First-principles data

Q: What does hybrid DFT (HSE06) give for BiBr$_{3}$Cl$_{3}$Li$_{2}$Rb (#1) (ε$_{biax}$ = -1% in the (100) plane)?
A: The calculated smallest direct gap is 4.563 eV.

Task: estimate the DFT (r2SCAN) result for rubidium orthovanadate (#215).
Answer: calculated smallest direct gap 2.929 eV

Q: What does DD-RSH-CAM give for ordered Al$_{0.25}$Ga$_{0.75}$SF (#156)?
A: The calculated smallest direct gap is 5.805 eV.

Measurements on unstrained V2O5 (Pmmn) find a smallest direct gap of 2.3 eV (powder, diffuse reflectance).
Task: estimate the HSEsol result for β-vanadium(V) oxide (#11) ([100] axis strained uniaxially by +2.4%).
Answer: calculated smallest direct gap 3.235 eV

Q: What does GW (G₀W₀@r²SCAN) give for In2GaAl3P6 (C222)?
A: The calculated smallest direct gap is 2.453 eV.

Q: What does GW (G₀W₀@HSE06) give for Si$_{5}$Sn (#119) ([001] axis strained uniaxially by +1.5%)?
A: The calculated smallest direct gap is 1.069 eV.

Task: estimate the DFT (PBEsol) result for CdHgZn2Te4 (Cm) (-1% uniaxial strain along [100]).
Answer: calculated smallest direct gap 0.419 eV

Q: What does DD-r²SCANH give for RbCaAt3 (P63/mmc)?
A: The calculated smallest direct gap is 4.493 eV.

Q: What does M06-SX give for beta-Ge3N4 (P63/m)?
A: The calculated smallest direct gap is 4.315 eV.

Q: What does DD-RSH-CAM give for Ag$_{4}$Br$_{5}$Na (#139) (ε$_{biax}$ = -1.6% in the (001) plane)?
A: The calculated smallest direct gap is 4.673 eV.

Q: What does PBE0 give for BeCdSn2P4 (I-4)?
A: The calculated smallest direct gap is 2.229 eV.

Experiment gives unstrained GaSb (cubic, F-43m) a band gap of 0.7 eV (300 K).
Task: estimate the hybrid DFT (HSE06) result for gallium antimonide (#166) ([0001] axis strained uniaxially by +1%).
Answer: calculated smallest direct gap 0.596 eV

Task: estimate the PBE0 result for Ag$_{2}$BeHfSeTe$_{3}$ (#1).
Answer: calculated smallest direct gap 2.908 eV

Q: What does r²SCAN50 give for ordered AgZnAl$_{0.5}$Ga$_{0.5}$Te$_{3}$ (#1)?
A: The calculated smallest direct gap is 3.578 eV.

Q: What does GW (G₀W₀@HSE06) give for ordered Zn$_{2}$AsI$_{0.5}$Br$_{0.5}$ (#82) (ε$_{biax}$ = +1.6% in the (100) plane)?
A: The calculated smallest direct gap is 2.541 eV.

Q: What does HISS give for lead(IV) oxide (#58) (under an applied pressure of 1.5 GPa)?
A: The calculated smallest direct gap is 1.670 eV.

Task: estimate the GW (G₀W₀@HSE06) result for BaO$_{3}$Pd (#186) ([11$\bar{2}$0] axis strained uniaxially by -2.4%).
Answer: calculated smallest direct gap 4.088 eV

Task: estimate the mBJ result for Se$_{4}$Tl$_{3}$V (#217) (ε$_{biax}$ = +3% in the (111) plane).
Answer: calculated smallest direct gap 1.722 eV

Q: What does B3LYP+SOC give for MgPb$_{4}$Se$_{5}$ (#160)?
A: The calculated smallest direct gap is 1.740 eV.

Q: What does hybrid DFT (HSE06) give for ordered Ba$_{0.5}$Sr$_{1.5}$MgAs$_{2}$ (#8) ([001] axis strained uniaxially by -0.75%)?
A: The calculated smallest direct gap is 1.715 eV.

Q: What does HSE03 give for Bi4S5Te (C2/m)?
A: The calculated smallest direct gap is 1.055 eV.

Q: What does GW (G₀W₀@PBEsol) give for half-Heusler YNiBi (F-43m)?
A: The calculated smallest direct gap is 1.072 eV.

Task: estimate the evGW0@r²SCAN result for ordered ZnS$_{0.25}$Se$_{0.75}$ (#8).
Answer: calculated smallest direct gap 2.968 eV

Q: What does HISS give for Hg$_{4}$MgSe$_{4}$Te$_{2}$Zn (#8) (under an applied pressure of 8 GPa)?
A: The calculated smallest direct gap is 1.467 eV.

Task: estimate the hybrid DFT (HSE06) result for AuCuF6 (R-3) (+3% shear strain between [0001] and [11-20]) (remark: doubtful).
Answer: calculated smallest direct gap 0.757 eV

Task: estimate the SOGGA result for lutetium tantalate (#36).
Answer: calculated smallest direct gap 3.826 eV

Task: estimate the DD-PBE0 result for SnSi3Ge6 (Cm) (at 4 GPa).
Answer: calculated smallest direct gap 0.877 eV

Experiment gives LiZnN (F-43m) a band gap of 1.91 eV (at an unstated temperature).
Task: estimate the hybrid DFT (HSE06) result for half-Heusler lithium zinc nitride.
Answer: calculated smallest direct gap 1.913 eV

Task: estimate the DFT (PBEsol) result for ordered Sn$_{0.5}$Ge$_{0.5}$Se$_{2}$ (#5) ([100] axis strained uniaxially by -2%).
Answer: calculated smallest direct gap 1.115 eV

Q: What does GW (G₀W₀@PBEsol) give for rubidium silicide (#189)?
A: The calculated smallest direct gap is 2.456 eV.

Q: What does DD-RSH-CAM give for BrF$_{2}$Na (#194) (under an applied pressure of 12 GPa)?
A: The calculated smallest direct gap is 4.772 eV.

Task: estimate the evGW@r²SCAN result for O$_{3}$PtSr (#74).
Answer: calculated smallest direct gap 1.340 eV